Simulation summary

Ag₃SbO₄ in P4̄3n, No. 218, uniaxial strain ε = +2% along [110]; LAK; electronic DOS in a window of about ±0.4 eV centered on the Fermi energy 0.350 states/eV per atom
SrLa₂Hg₃ in P4/mmm, No. 123, [100], [001] shear strain component = +1.5%; vdW-DF2; electronic DOS in a window of about ±0.2 eV centered on the Fermi energy 0.995 states/eV per atom; strain energy Es 0.471 meV/atom; stress in shear 0.329 GPa
Ba₂CaH₆ in Fm3̄m, No. 225; PET-OMAD-S+D3(BJ) (machine-learned potential) (remark: without LO-TO splitting); highest phonon wavenumber at q = 0 (without LO–TO splitting) 1232 cm^-1
Cs2RbGaF6 in C2/m; r²SCAN; calculated energy gap 7.20 eV
PtMn in Pm3̄m, No. 221; DFT-LDA (remark: not the ground state); calculated energy gap 0.00 eV; vs expt.: PtMn (P4/mmm): band gap = 0 eV (metallic, no gap)
Pb3Sn3S2Se4 in P-3m1, +1.5% uniaxial strain along [1-100]; GGA-PBEsol; frequency of the lowest Γ-point optical mode (negative values denote imaginary frequencies) 29.58 cm^-1
CdCu₂Zn₂Se₅ in R3m, No. 160; SevenNet-l3i5 (machine-learned potential) (remark: without LO-TO splitting); highest phonon wavenumber at q = 0 (without LO–TO splitting) 196 cm^-1
Na4Li2PSb in Amm2; DFT-LDA (remark: doubtful: it includes the strain energy of another functional's geometry); formation energy per atom -0.43 eV per atom